Q: What does GGA-PBE give for niobium pentoxide [I4/mmm]?
A: The calculated Eg is 1.06 eV.
In experiments on Nb2O5 (phase not stated), the band gap is 3.4 eV (n-type).

Task: estimate the PBEsol+U result for SrTi3O6 [P4/mmm].
Answer: calculated Eg 0.86 eV

Q: What does PBE0@PBE give for 14H-silicon carbide (+1.5% biaxial strain in the (10-10) plane)?
A: The calculated Eg is 3.19 eV.
As measured, unstrained SiC (4-layer polytype, P63mc) has a band gap of 3.27 eV (optical).

Task: estimate the SCAN result for In2NP [P-4m2].
Answer: calculated Eg 0.00 eV

Task: estimate the HSE result for Al₃PAs₂ [C222₁].
Answer: calculated Eg 2.17 eV

Q: What does HSE give for Al₂AsSb [Pmn2₁] (-4.5% uniaxial strain along [010])?
A: The calculated Eg is 1.51 eV.

Task: estimate the DFT-LDA result for WPtS₄ [P2/m].
Answer: calculated Eg 0.00 eV

Task: estimate the r2SCAN0 result for Ga4P2AsSb [Pmm2] (+1% biaxial strain in the (100) plane).
Answer: calculated Eg 1.79 eV

Q: What does HSE03 give for Ba2LaNbO6 [C2/m] (-2.4% biaxial strain in the (010) plane)?
A: The calculated Eg is 4.34 eV.

Task: estimate the rSCAN result for glaserite K₃NaS₂O₈ (+2.4% biaxial strain in the (10-10) plane).
Answer: calculated Eg 6.02 eV

Task: estimate the GGA-PBEsol result for GeSiO4 [P21] (at 8 GPa).
Answer: calculated Eg 4.38 eV

Q: What does revPBE give for FeSi-type ruthenium monosilicide [P2₁3]?
A: The calculated Eg is 0.25 eV.
In experiments on it, the band gap is 0.31 eV (activated resistivity).

Task: estimate the RPBE result for beryllium sulfide [F4̄3m] (on the lattice of BeSe).
Answer: calculated Eg 3.64 eV
In experiments on unstrained BeS (F-43m), the band gap is 5.5 eV.

Task: estimate the HSE06+D3(BJ) result for Al7As3PSb3 [P1] (on the lattice of Ga7As3PSb3).
Answer: calculated Eg 1.88 eV

Q: What does HSE06@PBE give for B6N5As [Cm]?
A: The calculated Eg is 1.43 eV.

Q: What does WC give for Ta₂VN₃ [P3̄m1] (at 1.5 GPa)?
A: The calculated Eg is 0.00 eV.

Task: estimate the GGA-PBEsol result for 2H-barium manganite [P6₃/mmc] (+1% biaxial strain in the (10-10) plane) (remark: not the ground state; doubtful: the gap is so narrow that the bands may be crossed or inverted).
Answer: calculated Eg 0.11 eV

Q: What does HSE06@PBE give for CdZn₅S₃Se₃ [Cm] (-1.5% biaxial strain in the (001) plane)?
A: The calculated Eg is 2.51 eV.

Q: What does GGA-PBEsol give for yttrium orthoaluminate [Imma]?
A: The calculated Eg is 4.34 eV.

Task: estimate the DFT-LDA result for Pb2ZrSnO6 [Amm2].
Answer: calculated Eg 2.28 eV

Q: What does DFT-LDA give for iron trigallide [P4₂/mnm] (+2.4% biaxial strain in the (001) plane, other dimensions held)?
A: The calculated Eg is 0.46 eV.

Task: estimate the vdW-DF-cx result for Li8PbO6 [R-3] (at 2.5 GPa).
Answer: calculated Eg 2.65 eV

Q: What does rev-vdW-DF2 give for Ti₂CuAl [Cmmm]?
A: The calculated Eg is 0.00 eV.

Q: What does WC give for ZrCu₃O₄ [P2/m] (at 1.5 GPa)?
A: The calculated Eg is 0.00 eV.

Task: estimate the SCAN result for Tl₂N₂O₃S₃ [Pm] (on the lattice of Cs2N2O3S3).
Answer: calculated Eg 1.07 eV

Task: estimate the DFT-LDA result for LaSc [P4/mmm] (+2% biaxial strain in the (001) plane, other dimensions held).
Answer: calculated Eg 0.00 eV

Q: What does SCAN give for K₃BaSe₂I [P4/mmm]?
A: The calculated Eg is 1.24 eV.

Q: What does GGA-PBEsol give for CoAuAl₆ [P6̄m2]?
A: The calculated Eg is 0.00 eV.

Task: estimate the HSE result for ScInO₃ [P6₃/mmc].
Answer: calculated Eg 3.55 eV

Task: estimate the LAK result for Mg₃Ag₂Se₄ [P4̄3m].
Answer: calculated Eg 1.62 eV

Task: estimate the r²SCAN result for AuAlO₂ [R3̄m] (remark: doubtful: so small a gap may close between the k-points).
Answer: calculated Eg 0.10 eV

Task: estimate the B3LYP result for Ruddlesden-Popper Sr2TiO4 [I4/mmm] (+1.5% biaxial strain in the (100) plane, other dimensions held).
Answer: calculated Eg 3.75 eV
When unstrained Sr2TiO4 (I4/mmm) is measured, the band gap is 3.52 eV (powder, 295 K, diffuse reflectance).